Calculated properties

formula, symmetry, method, remark, result, experiment
IrNb₃Ni₂, "P4/mmm, no. 123", PET-OMat-S (machine-learned potential), -, isotropic shear modulus μ (Hill approximation) 62.36 GPa; isotropic Young's modulus in the Voigt–Reuss–Hill (VRH) scheme 169.4 GPa; elastic stiffness constant C11 311.8 GPa; elastic stiffness constant C12 110.5 GPa; elastic stiffness constant C13 172.2 GPa; elastic stiffness constant C33 260.6 GPa, -
CdNaRbS₂, "I-4m2, no. 119", PET-OMat-S (machine-learned potential), -, isotropic shear modulus μ (Hill approximation) 6.54 GPa; isotropic Young's modulus in the Voigt–Reuss–Hill (VRH) scheme 17.77 GPa; elastic stiffness constant C11 53.84 GPa; elastic stiffness constant C12 9.61 GPa; elastic stiffness constant C13 7.84 GPa; elastic stiffness constant C33 34.60 GPa, -
C₆MoSi₄Ta, "P3m1, no. 156", MACE-MPA-0 (machine-learned potential), -, isotropic shear modulus μ (Hill approximation) 99.28 GPa; isotropic Young's modulus in the Voigt–Reuss–Hill (VRH) scheme 252.9 GPa; elastic stiffness constant C11 336.7 GPa; elastic stiffness constant C12 107.8 GPa; elastic stiffness constant C13 108.8 GPa; elastic stiffness constant C33 350.9 GPa, -
CaCu₂Ga₂Sr, "P-3m1, no. 164", PET-OMAD-S (machine-learned potential), -, isotropic shear modulus μ (Hill approximation) 17.08 GPa; isotropic Young's modulus in the Voigt–Reuss–Hill (VRH) scheme 45.48 GPa; elastic stiffness constant C11 92.97 GPa; elastic stiffness constant C12 52.52 GPa; elastic stiffness constant C13 40.97 GPa; elastic stiffness constant C33 36.06 GPa, -
Sc2YN3, Pmmn, PET-OMAD-S (machine-learned potential), -, isotropic shear modulus μ (Hill approximation) 142.6 GPa; isotropic Young's modulus in the Voigt–Reuss–Hill (VRH) scheme 339.9 GPa; Poisson's ratio (Hill) 0.191; polycrystalline longitudinal sound velocity 8.638 km s⁻¹; transverse acoustic velocity vT in polycrystalline form 5.336 km s⁻¹; θD from the mean sound velocity 761.1 K, -
GaIn₃N₆Sc₂, "P3m1, no. 156", PET-OMat-S (machine-learned potential), -, isotropic shear modulus μ (Hill approximation) 85.35 GPa; isotropic Young's modulus in the Voigt–Reuss–Hill (VRH) scheme 220.3 GPa; elastic stiffness constant C11 317.4 GPa; elastic stiffness constant C12 129.4 GPa; elastic stiffness constant C13 87.14 GPa; elastic stiffness constant C33 336.3 GPa, -
AuTi₂V, "P4₂/mmc, no. 131", PET-MAD-S 1.6 (machine-learned potential), -, isotropic shear modulus μ (Hill approximation) 73.44 GPa; isotropic Young's modulus in the Voigt–Reuss–Hill (VRH) scheme 188.7 GPa; elastic stiffness constant C11 254.0 GPa; elastic stiffness constant C12 86.02 GPa; elastic stiffness constant C13 87.28 GPa; elastic stiffness constant C33 286.0 GPa, -
IPtSr₂, "P2₁/m, no. 11", PET-MAD-S 1.6 (machine-learned potential), -, isotropic shear modulus μ (Hill approximation) 15.86 GPa; isotropic Young's modulus in the Voigt–Reuss–Hill (VRH) scheme 40.75 GPa; Poisson's ratio (Hill) 0.285; polycrystalline longitudinal sound velocity 2.883 km s⁻¹; transverse acoustic velocity vT in polycrystalline form 1.581 km s⁻¹; θD from the mean sound velocity 164.4 K, -
BaLiN, "P4₂/mmc, no. 131", PET-OMat-S (machine-learned potential), -, isotropic shear modulus μ (Hill approximation) 18.84 GPa; isotropic Young's modulus in the Voigt–Reuss–Hill (VRH) scheme 49.38 GPa; elastic stiffness constant C11 82.92 GPa; elastic stiffness constant C12 11.91 GPa; elastic stiffness constant C13 26.98 GPa; elastic stiffness constant C33 98.93 GPa, -
VInBiF6, P3, MACE-MPA-0 (machine-learned potential), doubtful: it relaxed to a cell whose proportions differ from the given one's by over 8%, isotropic shear modulus μ (Hill approximation) 10.96 GPa; isotropic Young's modulus in the Voigt–Reuss–Hill (VRH) scheme 29.58 GPa; elastic stiffness constant C11 63.87 GPa; elastic stiffness constant C12 39.20 GPa; elastic stiffness constant C13 16.10 GPa; elastic stiffness constant C33 42.02 GPa, -
Sc₂Se₃, "C2/c, no. 15", PET-OMAD-S (machine-learned potential), -, isotropic shear modulus μ (Hill approximation) 35.95 GPa; isotropic Young's modulus in the Voigt–Reuss–Hill (VRH) scheme 87.13 GPa; Poisson's ratio (Hill) 0.212; polycrystalline longitudinal sound velocity 4.582 km s⁻¹; transverse acoustic velocity vT in polycrystalline form 2.770 km s⁻¹; θD from the mean sound velocity 319.8 K, -
I₂Se₂Ti, "C2/m, no. 12", rVV10, -, isotropic shear modulus μ (Hill approximation) 11.35 GPa; isotropic Young's modulus in the Voigt–Reuss–Hill (VRH) scheme 29.08 GPa; Poisson's ratio (Hill) 0.281, -
BeCdHP, "P3m1, no. 156", PET-OMAD-S (machine-learned potential), -, isotropic shear modulus μ (Hill approximation) 23.20 GPa; isotropic Young's modulus in the Voigt–Reuss–Hill (VRH) scheme 61.59 GPa; elastic stiffness constant C11 143.7 GPa; elastic stiffness constant C12 67.32 GPa; elastic stiffness constant C13 39.12 GPa; elastic stiffness constant C33 50.64 GPa, -
Al₆NbNi₂W₃, "R3m, no. 160", PET-OMat-S (machine-learned potential), -, isotropic shear modulus μ (Hill approximation) 110.7 GPa; isotropic Young's modulus in the Voigt–Reuss–Hill (VRH) scheme 273.1 GPa; maximum zone-centre vibrational frequency of the computational cell 557.8 cm-1; formation energy referenced to the R-3m phases of W₂NiAl₃ and Nb₂NiAl₃ -5.418 meV/atom; Poisson's ratio (Hill) 0.234; polycrystalline longitudinal sound velocity 5.951 km s⁻¹, -
AgS₂, "Pa-3, no. 205", PET-OMAD-S (machine-learned potential), -, isotropic shear modulus μ (Hill approximation) 14.28 GPa; isotropic Young's modulus in the Voigt–Reuss–Hill (VRH) scheme 40.01 GPa; elastic stiffness constant C11 82.90 GPa; elastic stiffness constant C12 60.07 GPa; elastic stiffness constant C44 16.58 GPa; Poisson's ratio (Hill) 0.402, -
Fr₂I₅Li₃, "C2/m, no. 12", PET-MAD-S 1.6+D3(BJ) (machine-learned potential), -, isotropic shear modulus μ (Hill approximation) 7.31 GPa; isotropic Young's modulus in the Voigt–Reuss–Hill (VRH) scheme 18.55 GPa; Poisson's ratio (Hill) 0.269; polycrystalline longitudinal sound velocity 2.220 km s⁻¹; transverse acoustic velocity vT in polycrystalline form 1.248 km s⁻¹; θD from the mean sound velocity 121.9 K, -
Cd₃SSe₃TeZn₂, "Cm, no. 8", PBEsol, -, isotropic shear modulus μ (Hill approximation) 19.49 GPa; isotropic Young's modulus in the Voigt–Reuss–Hill (VRH) scheme 52.23 GPa; maximum zone-centre vibrational frequency of the computational cell 299.1 cm-1; formation energy referenced to the Imm2 phases of Cd₃Zn₂Se₄Te and Cd₃Zn₂S₄Te -0.112 meV/atom; Poisson's ratio (Hill) 0.340; polycrystalline longitudinal sound velocity 3.812 km s⁻¹, -
MgPt₂Ta, "P4/mmm, no. 123", PET-OMAD-S (machine-learned potential), -, isotropic shear modulus μ (Hill approximation) 80.83 GPa; isotropic Young's modulus in the Voigt–Reuss–Hill (VRH) scheme 208.3 GPa; elastic stiffness constant C11 262.5 GPa; elastic stiffness constant C12 107.3 GPa; elastic stiffness constant C13 124.6 GPa; elastic stiffness constant C33 238.0 GPa, -
O₈Sr₆Ti, "Fm-3m, no. 225", PET-OMAD-S (machine-learned potential), -, isotropic shear modulus μ (Hill approximation) 64.51 GPa; isotropic Young's modulus in the Voigt–Reuss–Hill (VRH) scheme 158.1 GPa; elastic stiffness constant C11 184.3 GPa; elastic stiffness constant C12 51.62 GPa; elastic stiffness constant C44 63.32 GPa; Poisson's ratio (Hill) 0.225, -
Pb₃S₂Se₂Sn, "Cm, no. 8", PBEsol, -, isotropic shear modulus μ (Hill approximation) 30.82 GPa; isotropic Young's modulus in the Voigt–Reuss–Hill (VRH) scheme 77.96 GPa; maximum zone-centre vibrational frequency of the computational cell 201.7 cm-1; formation energy referenced to the C2/m phases of Pb₂SSe and Sn₂SSe 3.061 meV/atom; Poisson's ratio (Hill) 0.265; polycrystalline longitudinal sound velocity 3.575 km s⁻¹, -
InK₂O₄Y, "P2/m, no. 10", SevenNet-0 (machine-learned potential), -, isotropic shear modulus μ (Hill approximation) 42.20 GPa; isotropic Young's modulus in the Voigt–Reuss–Hill (VRH) scheme 108.2 GPa; Poisson's ratio (Hill) 0.282; polycrystalline longitudinal sound velocity 5.546 km s⁻¹; transverse acoustic velocity vT in polycrystalline form 3.054 km s⁻¹; θD from the mean sound velocity 403.3 K, -
Cu2InGaTe4, I-42m, N12, -, isotropic shear modulus μ (Hill approximation) 22.95 GPa; isotropic Young's modulus in the Voigt–Reuss–Hill (VRH) scheme 59.51 GPa; elastic stiffness constant C11 68.49 GPa; elastic stiffness constant C12 39.08 GPa; elastic stiffness constant C13 38.95 GPa; elastic stiffness constant C33 68.02 GPa, -
GeHfO₈Zr₂, "C2/m, no. 12", PET-OMAD-S (machine-learned potential), -, isotropic shear modulus μ (Hill approximation) 100.9 GPa; isotropic Young's modulus in the Voigt–Reuss–Hill (VRH) scheme 260.2 GPa; Poisson's ratio (Hill) 0.290; polycrystalline longitudinal sound velocity 7.187 km s⁻¹; transverse acoustic velocity vT in polycrystalline form 3.909 km s⁻¹; θD from the mean sound velocity 570.7 K, -
Hg6S2Te3Se, P1, Stillinger-Weber (force field), -, isotropic shear modulus μ (Hill approximation) 16.61 GPa; isotropic Young's modulus in the Voigt–Reuss–Hill (VRH) scheme 44.86 GPa; maximum zone-centre vibrational frequency of the computational cell 332.0 cm-1; formation energy referenced to the Cc phases of Hg₃SSe₂ and Hg₃STe₂ 3.036 meV/atom; Poisson's ratio (Hill) 0.351; polycrystalline longitudinal sound velocity 2.989 km s⁻¹, -
Hg₃SSeTe, "P2₁, no. 4", PBEsol, -, isotropic shear modulus μ (Hill approximation) 14.02 GPa; isotropic Young's modulus in the Voigt–Reuss–Hill (VRH) scheme 38.45 GPa; maximum zone-centre vibrational frequency of the computational cell 256.7 cm-1; formation energy referenced to the Cmc21 phases of Hg₃SSe₂ and Hg₃STe₂ 2.278 meV/atom; Poisson's ratio (Hill) 0.372; polycrystalline longitudinal sound velocity 2.942 km s⁻¹, -
AlAsBiGa, "Pmc2₁, no. 26", PET-OMAD-S (machine-learned potential), -, isotropic shear modulus μ (Hill approximation) 25.39 GPa; isotropic Young's modulus in the Voigt–Reuss–Hill (VRH) scheme 65.09 GPa; Poisson's ratio (Hill) 0.282; polycrystalline longitudinal sound velocity 3.780 km s⁻¹; transverse acoustic velocity vT in polycrystalline form 2.083 km s⁻¹; θD from the mean sound velocity 230.4 K, -
Bi₃Cs₂RbSSe₃Te₂, "P1, no. 1", PET-OMat-S (machine-learned potential), -, isotropic shear modulus μ (Hill approximation) 14.38 GPa; isotropic Young's modulus in the Voigt–Reuss–Hill (VRH) scheme 36.59 GPa; maximum zone-centre vibrational frequency of the computational cell 187.7 cm-1; formation energy referenced to the Cm phases of Cs₃Bi₃Te₂SSe₃ and Rb₃Bi₃Te₂SSe₃ 1.572 meV/atom; Poisson's ratio (Hill) 0.272; polycrystalline longitudinal sound velocity 2.829 km s⁻¹, -
Zr2CSn, R-3m, MACE-MPA-0 (machine-learned potential), -, isotropic shear modulus μ (Hill approximation) 69.01 GPa; isotropic Young's modulus in the Voigt–Reuss–Hill (VRH) scheme 174.5 GPa; elastic stiffness constant C11 261.0 GPa; elastic stiffness constant C12 95.71 GPa; elastic stiffness constant C13 55.47 GPa; elastic stiffness constant C33 195.6 GPa, Zr2CSn (P63/mmc): Young's modulus = 178 GPa
B₂BaSiTe₆, "P1, no. 1", PBEsol, -, isotropic shear modulus μ (Hill approximation) 16.80 GPa; isotropic Young's modulus in the Voigt–Reuss–Hill (VRH) scheme 42.74 GPa; Poisson's ratio (Hill) 0.272; polycrystalline longitudinal sound velocity 3.077 km s⁻¹; transverse acoustic velocity vT in polycrystalline form 1.723 km s⁻¹, -
AsLiNaRb, "R3m, no. 160", PBEsol, -, isotropic shear modulus μ (Hill approximation) 9.22 GPa; isotropic Young's modulus in the Voigt–Reuss–Hill (VRH) scheme 23.15 GPa; elastic stiffness constant C11 43.69 GPa; elastic stiffness constant C12 9.76 GPa; elastic stiffness constant C13 5.10 GPa; elastic stiffness constant C33 22.77 GPa, -
Ag₃K₃P₂, "R-3m, no. 166", MACE-MPA-0 (machine-learned potential), -, isotropic shear modulus μ (Hill approximation) 8.15 GPa; isotropic Young's modulus in the Voigt–Reuss–Hill (VRH) scheme 21.92 GPa; elastic stiffness constant C11 38.83 GPa; elastic stiffness constant C12 11.72 GPa; elastic stiffness constant C13 16.47 GPa; elastic stiffness constant C33 48.95 GPa, -
ScMg6Y, P4/mmm, PET-MAD-S 1.6 (machine-learned potential), -, isotropic shear modulus μ (Hill approximation) 15.76 GPa; isotropic Young's modulus in the Voigt–Reuss–Hill (VRH) scheme 41.89 GPa; elastic stiffness constant C11 78.47 GPa; elastic stiffness constant C12 4.81 GPa; elastic stiffness constant C13 39.11 GPa; elastic stiffness constant C33 44.27 GPa, -